* Zn4Ta2O9 (P-3c1, no. 165): SevenNet-l3i5+D3(BJ) (machine-learned potential) cell volume per atom 11.2 Å^3/atom
* Sc2AlN3 (P-3m1, no. 164), uniaxial strain ∥ [0001]: +2.4%: DFT-PBE cell volume per atom 10.7 Å^3/atom
* ordered In0.5Al0.5N (P3m1, no. 156), at p = 20 GPa: DFT-PBEsol cell volume per atom 11.7 Å^3/atom
* Co2NiSn2S2 (C2/m, no. 12), (001) plane strained biaxially by -0.75%: MACE-MPA-0 (machine-learned potential) cell volume per atom 15.7 Å^3/atom
* AuCu3-type LaPb3, (001) plane strained biaxially by +2%: DFT (LDA) cell volume per atom 28.7 Å^3/atom [observed: unstrained LaPb3 (Pm-3m): volume 30.16 Å³/atom (diffraction)]
* SnPbSi2O8 (Imm2, no. 44): DFT-PBEsol cell volume per atom 10.5 Å^3/atom
* TaVF (Cm, no. 8), (001) plane strained biaxially by +3%: DFT (LDA) cell volume per atom 13.4 Å^3/atom
* In3AlN4 (Pmm2): PET-OMAD-S+D3(BJ) (machine-learned potential) cell volume per atom 13.8 Å^3/atom
* ordered Cs0.5K0.5F (P4/mmm, no. 123): PET-MAD-S 1.6 (machine-learned potential) cell volume per atom 23.7 Å^3/atom
* WMoS4 (P-6m2), -3% biaxial strain in the (0001) plane: DFT (LDA) cell volume per atom 16.2 Å^3/atom
* In5Ga3Se5S3 (Pm, no. 6), (001) plane strained biaxially by +3%: SevenNet-0+D3(BJ) (machine-learned potential) cell volume per atom 27.7 Å^3/atom
* quartz (SiO2) (P3_221, no. 154), uniaxial strain ∥ [11-20]: -1%: non-SCC DFTB (tight binding) cell volume per atom 12.2 Å^3/atom [observed: unstrained SiO2 (P3221): volume 12.54 Å³/atom (diffraction)]